Computed values

When Zr4Ir4Si3Ge (Pm) (-1.5% uniaxial strain along [100]) is calculated with r²SCAN+SOC, the density of states within about 0.4 eV of the Fermi level is 0.510 states/eV per atom.
When LaMn₂ (#227) is calculated with HSE06 hybrid DFT (remark: not the ground state), the calculated band gap is 0.0 eV.
We ran r2SCAN meta-GGA on Co6CuAu (P2/m) and found that its density is 10.71 g/cm³, its mean distance to the nearest neighbour is 2.464 Å, its lattice constant a is 4.389 Å, its lattice constant b is 2.616 Å, its lattice constant c is 8.504 Å and its β of the conventional cell is 102.7 °.
When ZnWSe₄ (#9) is calculated with PET-OMAD-S (machine-learned potential), the bulk modulus is 31 GPa.
When CuSn₂O₃ (#99) ([110] axis strained uniaxially by -0.75%) is calculated with r²SCAN+D3(BJ), the density of states within about 0.4 eV of the Fermi level is 0.235 states/eV per atom, the energy relative to the unstrained cell is 0.614 meV/atom and the uniaxial stress, positive in tension is -1.452 GPa.
We ran B1WC on SrFeBi₂O₆ (#146) ([0001] axis strained uniaxially by +1%) (remark: doubtful: the step to a band edge, which was taken from another method's bands, may not hold here) and found that its calculated band gap is 0.6 eV.
When UNi₂P₂ (#139) (+2.25% strain along the [110] axis, no transverse cell relaxation) is calculated with HSE06 hybrid DFT, the density of states within about 0.2 eV of the Fermi level is 0.305 states/eV per atom, the spin polarisation near the Fermi level is 16.57 % and the largest spin moment on one atom is 2.072 μB.
We ran PET-MAD-S 1.6 (machine-learned potential) on Al₄NP₂As (#156) (at 7.5 GPa) and found that its volume is 17 Å³/atom.
When TaZnGa2 (P4/mmm) is calculated with MACE-MPA-0 (machine-learned potential), the shear modulus (Hill average) is 55.23 GPa, the Young's modulus (Hill average) is 147.3 GPa, the elastic constant C11 is 206.5 GPa, the elastic constant C12 is 110.9 GPa, the elastic constant C13 is 120.9 GPa and the elastic constant C33 is 208.2 GPa.
When Ti4Ni5Ga (P4/mmm) is calculated with HSE12, the density of states within about 0.2 eV of the Fermi level is 0.401 states/eV per atom.
When Zr₃Nb₂Pt (#65) is calculated with SevenNet-l3i5 (machine-learned potential), the shear modulus (Hill average) is 13.36 GPa, the Young's modulus (Hill average) is 38.75 GPa, the Poisson's ratio (Hill average) is 0.450, the longitudinal speed of sound in a polycrystal is 4.030 km/s, the transverse speed of sound in a polycrystal is 1.214 km/s and the elastic Debye temperature is 151.8 K.
We ran r²SCAN-L on BaFeIrO₆ (#149) (at 1.5 GPa) (remark: doubtful) and found that its net moment is 0.1 μB/atom.
We ran DFT (PBEsol) on VRuCoPd (#47) and found that its density of states within about 0.2 eV of the Fermi level is 0.855 states/eV per atom, its mean Fermi velocity is 3.261 10⁵ m/s, its shear modulus (Hill average) is 151.1 GPa, its Young's modulus (Hill average) is 381.6 GPa, its Poisson's ratio (Hill average) is 0.263 and its longitudinal speed of sound in a polycrystal is 6.688 km/s.
When C₁₆H₄Cl₄N₄ (#2) (at 6 GPa) is calculated with SG4, the mean electron mass is 1.11 m_e.
When LaFeIrSi₂ (#119) is calculated with DFT (PBEsol), the calculated band gap is 0.0 eV.
When LuAu₂ (#191) (+3.6% strain along the [0001] axis, no transverse cell relaxation) is calculated with WC (remark: doubtful), the energy relative to the unstrained cell is 9.770 meV/atom.
When CoOBr (#59) is calculated with r²SCAN+rVV10, the shear modulus (Hill average) is 37.26 GPa, the Young's modulus (Hill average) is 92.02 GPa and the Poisson's ratio (Hill average) is 0.235.
We ran MACE-MPA-0 (machine-learned potential) on Ni₂Ag₆In (#71) and found that its bulk modulus is 91 GPa.
We ran WC on AlB2-type chromium diboride (#191) and found that its volume is 7 Å³/atom. Experiment gives it a volume of 7.82 Å³/atom (diffraction).
We ran WC on Cs2PdHg2Cl8 (C2/m) (on the lattice of Rb2PdHg2Cl8) (remark: doubtful: it relaxed to a cell whose proportions differ from the given one's by over 8%) and found that its hole mass (harmonic mean over directions) is 1.671 m_e.
When CoSnAl2 (Cmcm) is calculated with HSE06 hybrid DFT, the elastic Debye temperature is 423.9 K.
We ran BEEF-vdW on MgPbSnS₃ (#156) and found that its calculated band gap is 0.4 eV.
We ran SevenNet-0 (machine-learned potential) on Sn3Ge4Si3 (Imm2) (-0.75% biaxial strain in the (001) plane) and found that its energy relative to the unstrained cell is 0.553 meV/atom and its mean in-plane stress, positive in tension is -0.468 GPa.
We ran PET-OMAD-S (machine-learned potential) on SrLaCu₂Ge₁₂ (#139) (remark: without LO-TO splitting) and found that its top optical phonon is 246 cm-1.
When Hf2SSeTe2 (Pmm2) is calculated with MACE-MPA-0 (machine-learned potential), the volume is 29 Å³/atom.
We ran HSEsol on Pb₄H₆Cl₁₀Si₄ (#2) and found that its calculated smallest direct gap is 3.162 eV.
We ran SevenNet-0 (machine-learned potential) on MgCdHg₂Se₄ (#121) and found that its bulk modulus is 44 GPa.
We ran DFT (PBEsol) on Mg₆TiO₈ (#225) ([001] axis strained uniaxially by -1%) (remark: without LO-TO splitting) and found that its top optical phonon is 651 cm-1.
We ran DFT (PBEsol) on Sc₂ZnCoGa₄ (#38) and found that its volume is 16 Å³/atom.
We ran vdW-DF2 on C₁₆H₂Br₂F₁₀N₄ (#2) (at 4 GPa) (remark: doubtful) and found that its mean electron mass is 5.02 m_e.
We ran r2SCAN meta-GGA on BeHgZn₂Se₄ (#160) ([0001] axis strained uniaxially by +2%) and found that its mean electron mass is 0.10 m_e.
When Pb₂UP₂O₁₀ (#12) is calculated with MACE-MPA-0 (machine-learned potential) (remark: doubtful: it relaxed to a cell whose proportions differ from the given one's by over 8%), the lowest optical phonon at the zone centre (negative if imaginary) is -66.74 cm⁻¹.